tetragonal Na₂Ti₂As₂O (I4/mmm)
functional: vdW-DF2
volume: 19.1 Å³ per atom

akimotoite (magnesium metasilicate)
functional: r2SCAN+D3
volume: 8.7 Å³ per atom
measured: volume = 8.75 Å³/atom (diffraction)

rhombohedral NaYbS₂ (R-3m)
functional: r2SCAN
volume: 21.9 Å³ per atom
measured: volume = 21.68 Å³/atom (293 K, diffraction)

alpha-niobium dioxide
functional: PET-OMATPES (a learned potential that was trained on r2SCAN), at its own relaxed structure and not DFT's
volume: 12.1 Å³ per atom
measured: volume = 11.59 Å³/atom (diffraction)

perovskite potassium zinc fluoride
functional: r2SCAN, at 300 K with vibrations
volume: 13.5 Å³ per atom
measured: volume = 13.29 Å³/atom (diffraction)

thiospinel CuV₂S₄
functional: OFR2
volume: 16.6 Å³ per atom

orthorhombic Pd₂Ga (Pnma)
functional: r2SCAN
volume: 14.6 Å³ per atom
measured: volume = 14.54 Å³/atom (diffraction)

C14 Laves phase TaFe₂
functional: PBE0
volume: 14.1 Å³ per atom

B2 HfRh
functional: B3LYP
volume: 17.8 Å³ per atom
measured: volume = 16.80 Å³/atom (diffraction)

cubic strontium fluoride
functional: r2SCANh
volume: 16.1 Å³ per atom
measured: volume = 16.26 Å³/atom (diffraction)

D022 VPt₃
functional: revPBE+D3
volume: 14.2 Å³ per atom
measured: volume = 14.36 Å³/atom (diffraction)

alpha-lithium zinc phosphate
functional: r2SCAN+D4
volume: 11.8 Å³ per atom
measured: volume = 12.02 Å³/atom (diffraction)

IrSn2 (Fm-3m)
functional: r2SCAN
volume: 21.5 Å³ per atom
measured: volume = 21.22 Å³/atom (diffraction)

211 MAX phase Nb₂AlC
functional: B3LYP
volume: 14.9 Å³ per atom

hexagonal Cs₂W₃O₉(TeO₃) (P6₃)
functional: HSE06
volume: 16.5 Å³ per atom
measured: volume = 16.03 Å³/atom (296 K, diffraction)

tetragonal Hf₂Au (I4/mmm)
functional: vdW-DF2
volume: 21.9 Å³ per atom
measured: volume = 20.19 Å³/atom (diffraction)

chalcopyrite zinc germanium phosphide
functional: HSE06
volume: 20.1 Å³ per atom
measured: volume = 20.05 Å³/atom (diffraction)

ammonium chloride phase III
functional: r2SCAN
volume: 9.4 Å³ per atom

1T-TiS2 (P-3m1)
functional: PBEsol
volume: 18.3 Å³ per atom
measured: volume = 18.96 Å³/atom (diffraction)

pyrite-type RuS2 (Pa-3)
functional: PBEsol
volume: 14.5 Å³ per atom
measured: volume = 14.72 Å³/atom (diffraction)

ulexite (NaCaB₅O₆(OH)₆·5H₂O)
functional: PBE
volume: 8.8 Å³ per atom
measured: volume = 8.61 Å³/atom (diffraction)

orthorhombic barium nickel fluoride (Cmc2₁)
functional: BLYP
volume: 15.7 Å³ per atom
measured: volume = 14.59 Å³/atom (296 K, diffraction)

cubic boron antimonide
functional: PBE+D3
volume: 17.8 Å³ per atom

tetragonal Li₂EuGeS₄ (I-42m)
functional: revPBE
volume: 21.6 Å³ per atom